Calculated properties

formula; symmetry; system; experimental value; method; remark; valence band maximum below the vacuum level [eV]
InGaSeTe; P3m1; sheet, 1L; -; HSE06 hybrid DFT; doubtful; 5.88
ordered AlP0.5Sb0.5; P3m1; (11-20) surface plane, 8.2 Å thin film; -; revPBE; -; 5.04
CuPt-ordered InAs0.5Sb0.5; -; (11-20) surface plane, 8.9 Å thin film; -; DFT (PBEsol); -; 4.74
GaSe; -; sheet; -; DFT (PBE); -; 5.60
PbSnTe2; -; (110) film, thickness ≈ 10 Å, indexed as {100} in the underlying cubic cell, Ge substituted for the outermost Sn; -; DFT-LDA; -; 4.80
ilmenite-type MgGeO3; R-3; (0001) surface plane, 13.8 Å thin film; -; DFT-LDA; -; 5.96
ordered In0.5Ga0.5Se; -; sheet; -; DFT (PBEsol); doubtful; 5.97
YVO4; I41/amd; (100) surface, 10.7 Å film; -; DFT (PBEsol); -; 7.32
CaFCl; P6_3/mmc; (11-20) surface plane, 7.8 Å thin film; -; DFT (PBE); -; 7.06
TiAsCl; P3m1; sheet, 3 layers thick; -; PBE+D3(BJ); doubtful; 4.86
B4 ZnO; -; (10-10) surface plane, 14.2 Å thin film; ionisation energy = 7.82 eV ((10-10) face); DFT-LDA; -; 6.24
SnGeO4; P21/c; (010) surface, 5.0 Å film; -; PBE0@PBE; -; 9.31
TaP; I4_1md; (110) surface plane, 8.3 Å thin film; -; r2SCAN meta-GGA; -; 4.02
ZrPtS2Se2; -; sheet; -; DFT (PBEsol); doubtful; 5.70
Al3P2As; Pmn2_1; (100) surface plane, 7.9 Å thin film; -; r2SCAN+D3(BJ); -; 5.92
phenacite-type Ge3N4; -; (0001) surface plane, 6.2 Å thin film; -; PBE+D3(BJ); -; 6.21
SnGeN2; Ima2; (010) surface, 11.5 Å film; -; DFT-LDA; -; 4.67
hexagonal InGaO3; P6_3/mmc; (10-10) surface plane, 11.5 Å thin film; -; HSE06 hybrid DFT; -; 7.00
rutile GeO2; P42/mnm; (100) surface, 8.9 Å film; -; DFT-LDA; -; 8.75
3R-MoTe2; R3m; sheet, 1L; MoTe2 (P63/mmc): ionisation energy = 4.9 eV ((0001) face, photoemission); DFT-LDA; -; 5.15
ordered Sn0.5Ge0.5Se; R3m; (11-20) surface plane, 6.2 Å thin film; -; DFT (PBE); -; 4.68
Sb2SSeTe; -; neutral tellurium monovacancy (V_Te) (6-fold site) in a sheet, 20-atom host supercell; -; DFT (PBE); doubtful; 5.37
InTe; R3m; sheet, 1L; -; r2SCAN+D3(BJ); -; 5.71
ordered Na0.5Li0.5Cl; P4/mmm; (110) surface plane, 13.4 Å thin film; -; r2SCAN meta-GGA; -; 7.03